According to r2SCAN, rhombohedral Ba1 F6 Sn1 (R-3, no. 148) (+1.5% biaxial strain in the (0001) plane, other dimensions held) has an E$_{strained}$ − E$_{unstrained}$ of 1.026 meV per atom and an avg. in-plane stress (+ = tension) of 1.440 GPa.
According to mBJ, Sn3SiO8 (R-3) (+3% uniaxial strain along [11-20], other dimensions held) has a calculated energy gap of 2.28 eV.
At the PBE level, Sc2AlN3 (Immm) (+0.5% biaxial strain in the (001) plane) shows a calculated energy gap of 0.50 eV.
According to LDA, rhombohedral KBiTe$_{2}$ (R$\bar{3}$m) (+1.6% biaxial strain parallel to (0001)) (remark: doubtful) has a one-third of the trace of the high-frequency dielectric tensor of 12.26 and a mean long-wavelength refractive index of 3.501.
At the PBEsol level, hexagonal CO$_{2}$ (P6$_{2}$22) shows a ρ$_{calc}$ of 3.009 g/cm^3, a mean nearest-neighbour distance of 1.389 Å, a lattice parameter along the a axis of 4.258 Å, a lattice constant c of 4.641 Å and an avg. NN distance at the C site (4 neighbors) of 1.389 Å. Experiment gives CO2 (solid, Pa-3) a density of 1595.2 kg/m³ (173.15 K, solid at equilibrium with its vapour).
According to PBEsol, tetragonal AuIn$_{3}$As$_{2}$Se$_{2}$ (P$\bar{4}$m2) has a volume per atom of 27.7 Å3/atom.
At the HSE06 level, rhombohedral Hf$_{2}$ZrSnO$_{8}$ (R3m) shows a calculated energy gap of 3.92 eV.
At the HSE06 level, a sheet of Sb$_{2}$S$_{3}$ (ε$_{biax}$ = +1% in plane) shows a calculated energy gap of 2.03 eV.
At the PBEsol level, MgCd2ZnO4 (Amm2) shows a directional harmonic mean hole mass ⟨1/m$_{h}$*⟩⁻¹ of 0.254 m₀.
According to LDA, orthorhombic TiO$_{2}$ (Pnma) (+1.5% biaxial strain parallel to (001)) (remark: doubtful) has a directional harmonic mean hole mass ⟨1/m$_{h}$*⟩⁻¹ of 1.962 m₀. In experiments on unstrained TiO2 (anatase, I41/amd), the hole mass is 0.8 m_e.
At the SCAN level, orthorhombic TaAg (Cmmm) shows a DOS near E$_{F}$ (about ±0.2 eV) of 0.621 states/eV per atom and a Fermi-surface average of v$_{F}$ of 6.010 10⁵ m/s.
At the PBEsol level, PtCuGa (F-43m) (on the lattice of PtCuNi) shows a DOS near E$_{F}$ (about ±0.2 eV) of 0.377 states/eV per atom and a Fermi-surface average of v$_{F}$ of 9.797 10⁵ m/s.
At the PBE level, Mn4Al13Si4 (F-43m) shows a lattice parameter along the a axis of 10.80 Å.
At the r2SCAN level, delta′-NbN (pressurized to 5 GPa) shows a volume per atom of 10.7 Å3/atom. In the lab, NbN (P63/mmc) at ambient pressure shows a volume of 10.55 Å³/atom (diffraction).
According to r2SCAN, Lu2Ge2O5 (P-3m1) (at 4.5 GPa) has an effective mass of electrons of 0.38 m₀.
At the RPBE level, trigonal Ga$_{3}$Al$_{3}$P$_{5}$As (P3m1) (+1% biaxial strain parallel to (0001)) shows a directional harmonic mean hole mass ⟨1/m$_{h}$*⟩⁻¹ of 0.312 m₀, an E$_{strained}$ − E$_{unstrained}$ of 2.248 meV per atom and an avg. in-plane stress (+ = tension) of 1.660 GPa.